Simulation summary

compound & symmetry & system & functional & remark & result & measured \\
\hline
C$_5$H$_7$N$_{11}$O$_6$ & P-1 & at 2 GPa & HSE06+D3(BJ) & doubtful: the cell isn't fully relaxed & volume 9.1 Å³ per atom & C5H7N11O6 (P-1) at ambient pressure: volume 9.97 Å³/atom (150 K, diffraction) \\
LuGa$_2$Al$_4$P$_7$ & Imm2 & at 1 GPa & DFT-r2SCAN & - & longest distance from Ga to its first shell of neighbours 2.371 Å; change in volume -1.147 % & - \\
Ru$_2$NiAl$_3$ & P4/mmm & +1.6% [001] uniaxial strain & DFT-r2SCAN & - & density of states within about 0.2 eV of the Fermi level 0.512 states/eV per atom; energy relative to the unstrained cell 2.369 meV/atom; uniaxial stress, positive in tension 4.159 GPa & - \\
ordered RbLiSe$_{0.5}$Te$_{0.5}$ & P4mm & - & DFT-HSE06 & - & calculated band gap 3.07 eV & - \\
PuPt & Cmcm & - & DFT-r2SCAN & - & formation energy -1.14 eV per atom & - \\
Ni$_8$CuAu$_3$ & P-6m2 & at 3 GPa & DFT-r2SCAN & doubtful & net magnetic moment 0.39 μB per atom & - \\
Ni3CoPt4 & C2/m & - & DFT-r2SCAN & doubtful: it includes the strain energy of another functional's geometry & formation energy -0.14 eV per atom & - \\
ScCrO$_4$ & Cmcm & - & LAK & doubtful: it includes the strain energy of another functional's geometry & energy relative to the I41/amd structure 24.31 meV/atom & - \\
InB$_3$NP$_3$ & Pm & - & GFN1-xTB (tight binding) & - & lowest optical phonon at the zone centre (negative if imaginary) 58.06 cm⁻¹ & - \\
VAg5 & P2/m & at 3 GPa & DFT-PBEsol & - & net magnetic moment 0.00 μB per atom & - \\
InNi$_8$CuSn$_2$ & P3m1 & - & r²SCAN+rVV10 & - & formation energy -0.05 eV per atom & - \\
lanthanum aluminate (LaAlO$_3$) & Pm-3m & at the lattice parameters of LaGaO$_3$ & DFT-HSE06 & - & calculated band gap 4.71 eV & unstrained LaAlO3 (perovskite, R-3c): band gap 5.6 eV \\
Ru$_4$CoPtAl$_6$ & P4/mmm & (001) in-plane biaxial strain of +0.5% & SCAN & - & density of states within about 0.4 eV of the Fermi level 0.561 states/eV per atom & - \\
SrGeP$_2$O$_8$ & C2/m & - & DFT-HSE06 & - & calculated smallest direct gap 6.644 eV; hole mass (harmonic mean over directions) 1.843 m_e & - \\
Fe6Ga2N & P4/mmm & - & HSEsol & - & net magnetic moment 1.36 μB per atom & - \\
NaCa$_2$Ga$_4$ & Immm & (100) in-plane biaxial strain of -0.75% & DFT-r2SCAN & - & density of states within about 0.2 eV of the Fermi level 0.379 states/eV per atom; mean in-plane stress, positive in tension -0.572 GPa & - \\
ordered Sr$_{0.5}$Ca$_{0.5}$TiO$_3$ & I-42m & at the lattice parameters of SrCaHf$_2$O$_6$ & DFT-r2SCAN & - & mean electron effective mass 0.84 electron masses & - \\
C$_2$H$_{18}$CdN$_2$O$_{12}$S$_2$ & P-1 & (001) in-plane biaxial strain of +1.6% & rVV10 & doubtful: the cell isn't fully relaxed & volume 9.3 Å³ per atom & unstrained C2H18CdN2O12S2 (P-1): volume 9.09 Å³/atom (293 K, diffraction) \\
Hf$_3$Ta$_3$Si$_4$ & Amm2 & - & optB88-vdW & - & density of states within about 0.2 eV of the Fermi level 0.311 states/eV per atom & - \\
V3WCN2 & Imm2 & +2.4% biaxial strain in the (010) plane, other dimensions held & PET-OMAD-S (machine-learned potential) & - & energy relative to the unstrained cell 23.39 meV/atom; mean in-plane stress, positive in tension 14.55 GPa & - \\
KAg$_2$AuS$_2$ & C2/c & - & DFT (LDA) & doubtful: it includes the strain energy of another functional's geometry & formation energy -0.37 eV per atom & - \\
SiGeSb2Se6 & R-3 & R-3 order with 0% unlike pairs & HSE06+D3 & - & volume 27.0 Å³ per atom & - \\
RuIn3 & P42/mnm & +3% biaxial strain in the (110) plane, other dimensions held & DFT-HSE06 & - & mean distance to the nearest neighbour 2.713 Å; shortest distance from Ru to its first shell of neighbours 2.655 Å; longest distance from Ru to its first shell of neighbours 3.197 Å & - \\
Ir$_5$Ag & P4/mmm & - & DFT-PBEsol & - & density of states within about 0.2 eV of the Fermi level 0.894 states/eV per atom & - \\
C$_8$H$_{10}$N$_2$O$_6$ & P1 & +2.4% [100] uniaxial strain, lateral dimensions fixed & rVV10 & - & mean electron effective mass 4.92 electron masses & - \\
CeAsSb & P4/nmm & - & DFT-r2SCAN & - & volume 25.5 Å³ per atom & - \\
LiIn$_5$S$_4$Se$_4$ & P-42m & +2% [110] uniaxial strain & DFT-PBEsol & - & volume 26.1 Å³ per atom & - \\
C$_4$H$_4$S$_2$ & P2$_1$ & - & mTASK & doubtful & mean electron effective mass 7.87 electron masses & - \\
ordered Cs$_{0.5}$Rb$_{0.5}$F$_2$ & C2/m & - & RPA@r²SCAN & doubtful: the k-mesh, or the interpolation on it, may be too coarse & energy relative to the Cmmm order 64.22 meV/atom & - \\
MgZnGeO$_4$ & Cm & at the lattice parameters of MgZnHfO$_4$ & DFT-PBEsol & doubtful: a control may not isolate what it is meant to, or may not be quite as described & onset of strong absorption (10 per μm) 3.010 eV; reflectance at 589 nm 14.39 %; refractive index at 589 nm 2.194; extinction coefficient at 589 nm 0.224; refractive index at 193 nm 2.011; extinction coefficient at 193 nm 0.820 & - \\
NaRuS2 & P-3m1 & - & PET-OMat-S (machine-learned potential) & - & volume 18.2 Å³ per atom & - \\
ZrPt$_7$ & Fm-3m & +3% [111] uniaxial strain & DFT (LDA) & - & density of states within about 0.2 eV of the Fermi level 1.009 states/eV per atom & - \\